First-principles data

- TaNi2 (I4/mmm): DFT (PBEsol) lattice parameter a 3.135 angstrom, cell length c 7.795 angstrom, calculated density 12.93 g/cc, ⟨dNN⟩ 2.569 angstrom, shortest Ta–neighbor distance in the first coordination shell 2.569 angstrom, largest Ta–ligand distance in the first coordination shell 2.598 angstrom; vs measured: a = 3.16, c = 7.95 Å (diffraction)